Q: What does PBEsol give for trigonal Al₂NP (space group P3m1, no. 156)?
A: The D_calc is 2.749 g/cc, the mean nearest-neighbour (NN) spacing is 2.025 Å, the unit-cell edge length a is 3.458 Å, the cell parameter along the c axis is 5.771 Å and the first-shell ⟨d⟩ at the Al site is 2.014 Å.

Q: What does PBEsol+D3(BJ) give for Mg3ZnS4 (space group Pm-3m)?
A: The atomic volume is 16.4 Å³ per atom.

Task: estimate the PBEsol result for NiHfO3 (space group R3c).
Answer: atomic volume 10.9 Å³ per atom

Q: What does PBEsol give for Ta2NbC3 (space group P-6) (on the lattice of Ta2NbN3)?
A: The mean nearest-neighbour (NN) spacing is 2.117 Å and the average distance from the C site to its 5 nearest neighbors is 2.133 Å.

Task: estimate the PET-OMAD-S (machine-learned potential) result for monoclinic ordered AsSbSe₀.₅Te₂.₅ (space group Cm, no. 8).
Answer: minimum optical phonon frequency ω_min at the Γ point (imaginary modes negative) 32.10 cm-1

Task: estimate the HSE06 result for B4N3As (space group P-6m2) (on the lattice of B4N3P).
Answer: calculated lowest direct bandgap 0.680 eV

Task: estimate the r2SCAN+rVV10 result for PtS2 (space group P-3m1) (remark: doubtful: it relaxed to a cell whose proportions differ from the given one's by over 8%; without LO-TO splitting).
Answer: highest Γ-point phonon frequency 344 cm-1
In experiments on PtS2 (P-3m1), the highest zone-centre phonon is 343 cm⁻¹ (film, Raman).

Task: estimate the LAK result for rhombohedral CoNiGe₄ (space group R3̄m, no. 166) (constrained to the RuNiGe₄ lattice).
Answer: electronic DOS in a window of about ±0.2 eV centered on the Fermi energy 0.303 states/eV per atom

Task: estimate the PBE result for tetragonal Zr₂Ag (space group I4/mmm, no. 139).
Answer: electronic DOS in a window of about ±0.2 eV centered on the Fermi energy 0.628 states/eV per atom and mean magnitude of the group velocity on the Fermi surface 4.152 10⁵ m/s

Q: What does SevenNet-0 (machine-learned potential) give for Fe2Co2Ni (space group R3m) (-1.5% biaxial strain in the (0001) plane)?
A: The atomic volume is 10.9 Å³ per atom.

Q: What does PBE give for monoclinic Ga₄B₃P₇ (space group Cm, no. 8) (under uniaxial strain of +1.5% in the [001] direction)?
A: The calculated lowest direct bandgap is 0.706 eV.

Task: estimate the PBE result for Mg4Nd6Co12Pd (space group Im-3m).
Answer: formation enthalpy 0.01 eV atom⁻¹